formula, symmetry, system, method, remark, highest Γ-point phonon frequency [cm-1], lab value
rock-salt AgCl, Fm-3m, "+3% uniaxial strain along [001], other dimensions held", r²SCAN+D4, without LO-TO splitting, 122, "unstrained AgCl (Fm-3m): highest zone-centre phonon 105 cm⁻¹ (290 K, far-infrared reflection)"